At the PBEsol level, K2RbSc3Se6 in Cm, no. 8 shows a shear modulus (Hill average) of 25.51 GPa, a Young's modulus (Hill average) of 63.90 GPa, a Poisson's ratio (Hill average) of 0.253, a longitudinal speed of sound in a polycrystal of 4.319 km/s and a transverse speed of sound in a polycrystal of 2.485 km/s.
At the r²SCAN level, TiAg in P4/mmm, no. 123 shows a volume of 16.8 Å³/atom. Measurements on it find a volume of 17.17 Å³/atom (diffraction).
At the optB86b-vdW level, SnBi2Se2Te2 in R3m, no. 160 (under biaxial strain of -1.6% in the (0001) plane) shows a volume of 30.8 Å³/atom.
At the PET-OMAD-S (machine-learned potential) level, HfSiGe2O8 in Cmmm shows a volume of 9.7 Å³/atom.
At the revM11 level, zinc monoarsenide (ZnAs) in Pbca, no. 61 shows a computed smallest direct gap of 5.662 eV.
According to HSE06, VTiCN in I41md, no. 109 has a computed band gap of 0.00 eV.
At the r²SCAN level, Ir2PdCd3 in Cmmm shows a density of 13.83 g/cm³, a mean distance to the nearest neighbour of 2.780 Å, a lattice constant a of 4.524 Å, a lattice constant b of 13.56 Å, a lattice constant c of 3.241 Å and a mean distance from the Cd site to its 8 nearest neighbours of 2.782 Å.
According to r²SCAN, PtSnS in Pca21, no. 29 has a lattice constant a of 6.167 Å, a lattice constant b of 6.172 Å, a lattice constant c of 6.144 Å, a density of 9.824 g/cm³ and a mean distance to the nearest neighbour of 2.501 Å. As measured, PtSnS (orthorhombic) has a density of 10.06 g/cm³ (X-ray density).
According to GW (G0W0 from r2SCAN), Y2Sc2AlN5 in R3m, no. 160 (uniaxial strain ∥ [1-100]: +1%) has a computed smallest direct gap of 1.788 eV.
At the r²SCAN level, Sr2CuPdAl6 in Amm2 shows a mean distance from Cu to its 5 nearest neighbours of 2.511 Å.
According to r²SCAN, In4Ga2AlAsSb6 in Cm, no. 8 has a computed band gap of 0.18 eV.
At the HSE12 level, In3GaS3Se3 in R3, no. 146 (under biaxial strain of -2% in the (0001) plane) shows a computed band gap of 0.71 eV.
At the TM level, SiP in R-3m (+2% biaxial strain in the (0001) plane, other dimensions held) shows a computed smallest direct gap of 1.781 eV. As measured, unstrained SiP (Cmc21) has a band gap of 1.71 eV.
At the HISS level, MgLu3O in Pm-3m, no. 221 shows a transverse speed of sound in a polycrystal of 2.479 km/s and an elastic Debye temperature of 295.6 K.
According to PBEsol, Fe2Co4NiPtB4 in Amm2, no. 38 has a formation energy of -0.25 eV/atom.
According to r²SCAN, Ba2NF in R-3m, no. 166 (at a pressure of 8 GPa) has a computed smallest direct gap of 0.896 eV.